Calculated properties

| crystal | symmetry | system | method | remark | result | experimental value |
|---|---|---|---|---|---|---|
| cubic potassium hexafluoroaluminate | - | - | G0W0+BSE | - | lowest direct exciton binding energy 1.740 eV; n(589 nm) with excitonic effects 1.386 | K3AlF6 (I41/a): refractive index 1.377 (at 589 nm) |
| orthorhombic cesium lead tribromide | - | biaxially strained by -1% in the (010) plane | PBEsol | - | cell volume per atom 36 Å³ per atom | unstrained CsPbBr3 (Pnma): volume 39.66 Å³/atom (293 K, diffraction) |
| Mg2LaZnSb3 (magnesium lanthanum zinc antimonide) | P6_3/mmc | - | HSE06 | - | formation energy -0.7 eV per atom | - |
| intermetallic Ag2CuIn4 | C2/m | at a pressure of 2 GPa | r2SCAN | - | theoretical band-gap energy 0.0 eV | - |
| C6H6O4 | P21 | at 1 GPa | optB88-vdW | doubtful | orientationally averaged effective hole mass (harmonic average) 3.179 mₑ | - |
| intermetallic EuZnIn | Imm2 | biaxially strained by +1.6% in the (001) plane | r2SCAN | - | DOS near E_F (about ±0.2 eV) 1.009 states/eV per atom; near-E_F spin polarization 71.09 %; highest spin moment of any atom 6.967 μ_B; elastic strain energy 3.388 meV/atom; mean biaxial stress (tension positive) 1.326 GPa | - |
| Chevrel-phase Mo3Te4 | - | biaxially strained by -1.6% in the (11-20) plane | PBEsol | - | cell volume per atom 24 Å³ per atom | unstrained Mo3Te4 (R-3): volume 24.94 Å³/atom (293 K, diffraction) |
| TlInF6 | R-3 | on the lattice of TlGaF6 | HSE06 | - | theoretical band-gap energy 4.9 eV | - |
| intermetallic Fe4PtNi | P6/mmm | biaxially strained by -1% in the (0001) plane | PBEsol | - | cell volume per atom 11 Å³ per atom | - |
| Ge2O6PbSr | Fm-3m | uniaxial strain ε = -0.75% along [111] | SCAN0 | - | theoretical lowest direct bandgap 3.047 eV | - |
| Y2Mn2CSi2 | C2/m | spins ferromagnetic | PBEsol | - | theoretical band-gap energy 0.0 eV | - |
| CdHg3Mg4S2Se6 | Cm | +1% uniaxial strain along [010] | PBEsol | doubtful: the gap is so narrow that the bands may be inverted | conduction-band effective mass 0.06 mₑ | - |